Formula, Space group, System, measured, Functional, Remark, Result
MgS (magnesium sulfide), P4_2/mnm, -, -, PBEsol, -, elastic constant C11 49.47 GPa; elastic constant C12 51.67 GPa; elastic constant C13 48.78 GPa; elastic constant C33 94.79 GPa; elastic constant C44 15.61 GPa
Y3CuO6, P-1, -, -, LDA, -, mean electron mass 2.13 m_e
Mg2SnO4 (magnesium orthostannate), Cmc2_1, at 5 GPa, -, PBEsol, -, volume 10.3 Å³/atom
FrInTe2, P63/mmc, on the lattice of FrLuTe2, -, HSE06, -, lowest optical phonon at the zone centre (negative if imaginary) 22.51 cm⁻¹
HgTe (mercury telluride), F-43m, +1.2% biaxial strain in the (001) plane, "HgTe (F-43m): thermal conductivity 2 W/(m K) (298 K, undoped); unstrained HgTe (F-43m): thermal conductivity 0.02 W/(cm K), or 2 W/(m K), thermal conductivity 2.5 W/(m K) (300 K)", r2SCAN, -, lowest optical phonon at the zone centre (negative if imaginary) 97.58 cm⁻¹; mean lattice thermal conductivity at 300 K 1.514 W/(m K); lattice thermal conductivity across the c axis at 300 K 1.508 W/(m K); lattice thermal conductivity along the c axis at 300 K 1.526 W/(m K); mean lattice thermal conductivity at 300 K with a single isotope of each element 1.518 W/(m K)
HgMg3Te4, Amm2, +1% uniaxial strain along [001], -, PBEsol, doubtful, mean electronic relative permittivity 7.350; long-wavelength refractive index (mean over directions) 2.711
La2SeO5, Aem2, at 4 GPa, -, r²SCAN+D3(BJ)-ATM, -, calculated smallest direct gap 3.711 eV
SrIrGa3, I4mm, -, -, PBEsol, -, volume 20.0 Å³/atom
Na2SrMgBi2, P-4m2, -, -, r2SCAN, without LO-TO splitting, top optical phonon 186 cm-1
Sr3GeO, Imma, -, -, HISS, -, hole mass (harmonic mean over directions) 0.135 m_e; highest zone-centre vibration of the computed cell 359.2 cm⁻¹
BaCaTiSe4, P4/nbm, -, -, PBEsol, -, static permittivity 8.0
Sr2ZnO2Br2, C2/m, +1% biaxial strain in the (100) plane, -, LDA, -, volume 20.6 Å³/atom
Y3Sc2GaN6, P4/mmm, -, -, HLE17, -, calculated band gap 0.72 eV
NaSr2InI2Br4, P1, at 1 GPa, -, HSE06, -, volume 38.0 Å³/atom
Ir3PtGa4, P4/mmm, -, -, r²SCAN+SOC, -, energy of formation -0.42 eV/atom
greenockite (cadmium sulfide), -, +1.5% biaxial strain in the (11-20) plane, "unstrained CdS (wurtzite, P63mc): band gap 2.42 eV (at Γ)", HSE06, -, calculated band gap 2.02 eV